First-principles data

We ran DFT-r2SCAN on Sc2AsTe (space group R-3m) and found that its D_calc is 5.295 g cm⁻³, its mean nearest-neighbor separation is 2.777 angstrom, its unit cell dimension a is 3.982 angstrom, its c-axis length is 20.04 angstrom and its avg. NN distance at the Te site (6 neighbors) is 2.990 angstrom. We ran DFT-HSE06 on RbSbCl3F (space group #1) and found that its θD from the mean sound velocity is 107.7 K. When CaPdLiZn intermetallic (space group #160) is calculated with SOGGA, the formation energy from the elements is -0.4 eV/atom. When the sodium yttrium indium chloride NaYIn2Cl6 (space group #146) is calculated with DFT (LDA), the average volume per atom is 27 Å³ per atom. We ran DFT-PBEsol on SnTi3CGe3 (space group #156) and found that its formation energy from the elements is 0.3 eV/atom. When Sr2TeI2 (space group #164) (under biaxial strain of +1% in the (0001) plane) is calculated with DFT (LDA), the frequency of the lowest Γ-point optical mode (negative values denote imaginary frequencies) is 47.30 cm⁻¹. We ran HISS on the indium gallium aluminum nitride InGa3AlN5 (space group #160) (under biaxial strain of -1.6% in the (0001) plane) and found that its theoretical Eg (direct) is 2.821 eV, its energy difference ΔE with respect to the unstrained lattice is 8.702 meV per atom and its avg. in-plane stress (+ = tension) is -7.616 GPa. We ran r2SCAN+rVV10 on Bi3SbSe2Te4 (space group R3m) and found that its theoretical Eg (direct) is 0.691 eV. We ran v2-sregTM on the titanium vanadium iodide TiVI6 (space group #162) (remark: not the ground state) and found that its theoretical energy band gap is 0.0 eV. We ran DFT-HSE06 on the magnesium zinc selenide Mg3ZnSe4 (space group #121) and found that its formation energy from the elements is -1.3 eV/atom. We ran HSEsol on Zr5Co intermetallic (space group #123) and found that its average volume per atom is 20 Å³ per atom. When the gallium aluminum nitride GaAlN2 (space group #59) (external pressure of 2 GPa) is calculated with DFT-r2SCAN, the frequency of the lowest Γ-point optical mode (negative values denote imaginary frequencies) is 165.6 cm⁻¹, the directionally averaged lattice thermal conductivity κL at 300 K is 21.39 W/m-K and the Tr(κL)/3 at 300 K with zero isotopic mass variance is 21.54 W/m-K. We ran B3PW91 on VNO (space group #14) and found that its theoretical Eg (direct) is 2.052 eV. When RhPtCu4 intermetallic (space group #123) is calculated with DFT-r2SCAN, the phonon resistivity ρph perpendicular to c at T = 300 K is 6.939 μΩ-cm, the phonon resistivity ρph parallel to c at T = 300 K is 12.99 μΩ-cm, the e-ph coupling constant is 0.258 and the mean free path le of conduction electrons at 300 K is 12.21 nm. When 3C-metallic silver (uniaxial strain ∥ [111]: -0.8%) is calculated with EAM (force field), the average volume per atom is 17 Å³ per atom. In experiments on unstrained Ag (Fm-3m), the volume is 17.05 Å³/atom (293 K, diffraction). When chalcopyrite magnesium germanium diarsenide is calculated with DFT-HSE06, the theoretical energy band gap is 1.5 eV. When Ca2MgPAs (space group Cmc21) (+0.8% biaxial strain in the (010) plane) is calculated with DFT-HSE06, the theoretical energy band gap is 2.0 eV. When Pd5Cd intermetallic (space group #123) is calculated with DFT-HSE06, the formation energy from the elements is -0.2 eV/atom. When Sn2Si3Ge3 (space group #6) is calculated with DFT (LDA), the average volume per atom is 24 Å³ per atom. We ran MACE-MPA-0 (machine-learned potential) on the sodium bismuth hafnium oxide NaBiHf2O6 (space group #44) (remark: without LO-TO splitting) and found that its ω_max(Γ) is 755 cm⁻¹. When SrRuTeO6 (space group P312) (-0.8% uniaxial strain along [0001]) is calculated with BEEF-vdW, the largest single-site spin moment (m_max) is 1.473 μB, the energy difference ΔE with respect to the unstrained lattice is 0.354 meV per atom and the uniaxial normal stress (compression negative) is -0.692 GPa. When TiPt2In (space group Fm-3m) is calculated with DFT (LDA) (remark: without LO-TO splitting), the ω_max(Γ) is 185 cm⁻¹. When the bismuth telluride BiTe2 (space group #12) is calculated with DFT (LDA), the frequency of the lowest Γ-point optical mode (negative values denote imaginary frequencies) is 31.01 cm⁻¹. When the sodium actinium telluride NaAcTe2 (space group #194) is calculated with DFT-r2SCAN, the formation energy from the elements is -1.6 eV/atom. When PbO (plumbous oxide) (space group #194) (at the lattice parameters of BaO) is calculated with r2SCAN+SOC (remark: doubtful: the gap is so narrow that the bands may be crossed or inverted), the theoretical energy band gap is 0.1 eV. In experiments on PbO (P4/nmm), the band gap is 1.94 eV (an indirect gap, at 300 K, by optical absorption, on a single crystal). We ran DFT (LDA) on Ca2PdRh intermetallic (space group #225) (at the lattice parameters of Ca2PdAu) (remark: doubtful) and found that its average band velocity magnitude at EF is 6.738 10⁵ m/s. We ran DFT-PBEsol on InAl4As4Sb (space group #119) (at the lattice parameters of GaAl4As4Sb) and found that its theoretical Eg (direct) is 0.938 eV. When NaGeP (space group #156) is calculated with DFT-PBEsol, the formation energy from the elements is -0.3 eV/atom. When GeSi2 (space group #74) (uniaxial strain ∥ [010]: +0.5%) is calculated with DFT-r2SCAN, the unit cell dimension a is 3.896 angstrom, the unit cell dimension b is 11.75 angstrom, the c-axis length is 5.500 angstrom, the D_calc is 3.398 g cm⁻³, the mean nearest-neighbor separation is 2.374 angstrom and the d_min(Ge–first shell) is 2.406 angstrom. When the cesium rubidium sodium antimonide CsRb2Na3Sb2 (space group #166) is calculated with DFT-HSE06, the average volume per atom is 44 Å³ per atom. We ran HISS on BaCdIn3 (space group I-4m2) and found that its theoretical energy band gap is 0.0 eV. When HfV3S3Se5 (space group P3m1) is calculated with r2SCAN+SOC, the density of states within about 0.4 eV of the Fermi energy is 0.504 states/eV per atom, the largest single-site spin moment (m_max) is 1.408 μB and the maximum absolute local orbital moment is 0.030 μB.